DFT results

[r2SCAN+SOC] TiFeCoSi (F-43m, #216), +1.5% (001) biaxial strain: magnetization M = 0.25 μB/atom [measured: unstrained TiFeCoSi (F-43m): saturation moment per atom 0.3108 μB (magnetometry)]